compound  symmetry  functional  atomic volume [A^3/atom]  experimental value
orthorhombic AgTaS<sub>3</sub>  Cmcm, #63  PBEsol  17.9  volume 18.39 Å³/atom (diffraction)